Simulation summary

Compound; Symmetry; Case; Theory; Remark; Electron affinity [eV]; experiment
SnSi3; R3m; (11-20) surface, 6.1 Å film, hydrogen-capped; LDA; -; 3.60; -
RbBSe3; P21/c; (010) surface, 6.1 Å film; PBE; -; 1.90; -
BiScSeTe2; -; neutral Se-on-Te antisite (next to 2 Bi and 1 Sc) in a sheet, 20-atom cell; PBEsol; doubtful; 4.73; -
rock-salt AgCl(001); -; 10.9 Å slab; PBE+D3; -; 4.32; AgCl (Fm-3m): electron affinity 3 eV
trigonal MgI2O6; No. 143; atomically thin sheet, layer count 1; revTPSS; doubtful; 5.81; -
tetragonal GeSiO4(100); No. 113; 4.3 Å slab; PBEsol; -; 5.49; -
rhombohedral In3GaAlSb5(11-20); No. 160; 6.8 Å slab; PBEsol; -; 4.60; -
monoclinic Cd3ZnS2Se2(010); No. 8; 6.3 Å slab; LDA; -; 4.34; -
SiO2; -; (0001)-cut slab, approx. thickness 7 Å, Se instead of the outermost O; PBEsol; -; 4.15; -
Ga2SeS; -; atomically thin sheet; r2SCAN+D3(BJ); doubtful; 3.50; -
InS; P-6m2; sheet, 4 layers; PBE+D3(BJ); -; 4.81; -
rhombohedral CuAgBr2(11-20); No. 160; 8.1 Å slab; RPBE; -; 4.04; -
Al2GaAs3; I-4m2; (100) surface, 10.0 Å film; PBEsol; -; 4.53; -
orthorhombic IrSbS(110); No. 31; 12.1 Å slab; LDA; -; 4.83; -
orthorhombic GaAl4As5(100); No. 44; 4.0 Å slab; HSE06@PBE; -; 3.44; -
vacancy-ordered double perovskite Cs2SnCl6(111); -; 12.4 Å slab; r2SCAN; -; 3.78; -
anatase TiO2(110); No. 141; 6.7 Å slab; PBEsol; -; 4.29; TiO2 (anatase, I41/amd): electron affinity 4.2 eV
Si-III(110); -; H-capped slab of thickness 7.0 Å; rSCAN; -; 3.55; -
wurtzite ZnO; P63mc; (10-10) surface, 11.4 Å film; PBE; -; 4.90; electron affinity 4.6 eV (single crystal, (10-10) face, sputtered and annealed, extrapolated to time zero after annealing, ARUPS)
α-GeSe; No. 62; atomically thin sheet, N = 2 layers; PBE0@PBE; -; 3.05; GeSe (Pnma): electron affinity 4.27 eV (ionisation energy less the band gap)
hexagonal-diamond Ge; P63/mmc; (11-20) surface, 6.0 Å film, hydrogen-capped; HSEsol; -; 2.83; -
α-Ga2O3; R-3c; (0001) surface, 9.1 Å film; rSCAN; -; 4.07; Ga2O3 (β): electron affinity 4 eV (bulk)
SnGeSe2; P21/m; sheet, 2 layers; LDA; -; 4.53; -
hexagonal GeO2(0001); -; 9.5 Å slab; WC; -; 4.57; -
tetragonal scheelite BiVO4(001); -; 11.6 Å slab; PBEsol; -; 5.09; -
orthorhombic PdS2; Pbca; sheet, 2 layers; r2SCAN; -; 4.66; -
rhombohedral LuScSbBi(11-20); No. 160; 4.3 Å slab; PBE; -; 3.90; -
Mg3CdO4; C2/m; (010) surface, 6.2 Å film; PBE; -; 3.75; -
AgInI4; P2/m; sheet, 1 layer; HSE06@PBE; -; 4.66; -
orthorhombic YSc2In2N5(010); No. 71; 4.7 Å slab; PBEsol; -; 3.06; -
monoclinic Pb6S3Se2Te(100); No. 12; 19.2 Å slab; HSE06@PBE; -; 3.97; -
trigonal AlGaAs2(11-20); No. 156; 8.0 Å slab; PBE+D3(BJ); -; 3.77; -